{"formula": "Mg3V5O8 (magnesium vanadium oxide)", "sg": "R-3m, no. 166", "xc": "r2SCAN+U", "volume [Å³/atom]": 9.8}
{"formula": "CsKSi2", "sg": "C2/c", "xc": "r2SCAN+rVV10", "volume [Å³/atom]": 35.0}
{"formula": "TlSr7Ag8SiO4(AsO4)7", "sg": "Cm, no. 8", "xc": "r2SCANh", "volume [Å³/atom]": 14.5}
{"formula": "GaF3 (gallium fluoride)", "sg": "Pm-3m, no. 221", "xc": "DFT-r2SCAN", "volume [Å³/atom]": 13.3, "expt.": "GaF3 (R-3c): volume = 11.77 Å³/atom (293 K, diffraction)"}
{"formula": "brunogeierite (Fe2GeO4)", "xc": "r2SCAN+U", "volume [Å³/atom]": 10.7, "expt.": "volume = 10.63 Å³/atom (diffraction)"}
{"formula": "Er3RhB4 (erbium rhodium boride)", "sg": "Pmmm, no. 47", "xc": "DFT-r2SCAN", "volume [Å³/atom]": 13.6}
{"formula": "Cs2CuNbTe4 (cesium copper niobium telluride)", "sg": "Fddd, no. 70", "xc": "r2SCANh", "volume [Å³/atom]": 40.7}
{"formula": "GaAl3As4 (gallium aluminum arsenide)", "sg": "P6_3mc, no. 186", "xc": "DFT-HSE06", "volume [Å³/atom]": 23.0}
{"formula": "Cd(OH)F", "sg": "Pnma, no. 62", "xc": "r2SCAN+rVV10", "volume [Å³/atom]": 11.7}
{"formula": "Gd8Si4O19", "sg": "P1, no. 1", "xc": "DFT-r2SCAN", "volume [Å³/atom]": 13.3}
{"formula": "BaSrPt2O6", "sg": "P21/c", "xc": "DFT-r2SCAN", "volume [Å³/atom]": 14.8}
{"formula": "Rb32ThTi7O32 (rubidium thorium titanium oxide)", "sg": "P1, no. 1", "xc": "r2SCANh", "volume [Å³/atom]": 21.8}
{"formula": "Fe15O16 (iron oxide)", "sg": "P-1, no. 2", "xc": "r2SCAN+U+rVV10", "volume [Å³/atom]": 10.5}
{"formula": "NdThCN", "sg": "P4/nmm, no. 129", "xc": "DFT-r2SCAN", "volume [Å³/atom]": 18.2}
{"formula": "Sr3SbBO3", "sg": "P63/mmc", "xc": "DFT-r2SCAN", "volume [Å³/atom]": 21.1}
{"formula": "ScPt5Si (scandium platinum silicide)", "sg": "P4/mmm, no. 123", "xc": "DFT-r2SCAN", "volume [Å³/atom]": 15.6}
{"formula": "Co8ZnAl7", "sg": "Pm-3m", "xc": "DFT-r2SCAN", "volume [Å³/atom]": 11.4}
{"formula": "Sc2S3", "sg": "Cm", "xc": "r2SCAN+rVV10", "volume [Å³/atom]": 21.1}
{"formula": "Cu2Si2O5", "sg": "P2/c, no. 13", "xc": "DFT-HSE06", "volume [Å³/atom]": 16.4}
{"formula": "Ga12Al11ReN24 (gallium aluminum rhenium nitride)", "sg": "R3, no. 146", "xc": "DFT-r2SCAN", "volume [Å³/atom]": 11.0}
{"formula": "hexagonal InGaO3", "xc": "DFT (LDA)", "volume [Å³/atom]": 11.2, "expt.": "volume = 11.42 Å³/atom (diffraction)"}
{"formula": "Mg2ScO2(BO3)", "sg": "Pbam, no. 55", "xc": "DFT-r2SCAN", "volume [Å³/atom]": 10.1}
{"formula": "AlSiNTe2", "sg": "P3m1", "xc": "r2SCAN+rVV10", "volume [Å³/atom]": 26.0}
{"formula": "La3IrC4 (lanthanum iridium carbide)", "sg": "C2/m, no. 12", "xc": "r2SCAN+rVV10", "volume [Å³/atom]": 17.8}
{"formula": "AgCu2VTe4 (silver copper vanadium telluride)", "sg": "P-42m, no. 111", "xc": "DFT-r2SCAN", "volume [Å³/atom]": 27.9}
{"formula": "CuRh2O3(OH)", "sg": "P2_1/m, no. 11", "xc": "r2SCAN+D4", "volume [Å³/atom]": 10.4}
{"formula": "MnCoB8 (manganese cobalt boride)", "sg": "P2/m, no. 10", "xc": "DFT-r2SCAN", "volume [Å³/atom]": 7.2}
{"formula": "Y2Mo4O15 (yttrium molybdenum oxide)", "sg": "P2_1/c, no. 14", "xc": "DFT-r2SCAN", "volume [Å³/atom]": 15.9, "expt.": "volume = 15.79 Å³/atom (293 K, diffraction)"}
{"formula": "Rb6Fe6SnSi17O48", "sg": "P1, no. 1", "xc": "r2SCAN+U", "volume [Å³/atom]": 15.3}
{"formula": "CoNi2 intermetallic", "sg": "P-3m1, no. 164", "xc": "OFR2", "volume [Å³/atom]": 10.4}
{"formula": "Zn3BeS4 (zinc beryllium sulfide)", "sg": "I-42m, no. 121", "xc": "HSEsol", "volume [Å³/atom]": 17.9}
{"formula": "Pr3CBr5", "sg": "C2/m, no. 12", "xc": "r2SCAN+rVV10", "volume [Å³/atom]": 29.4}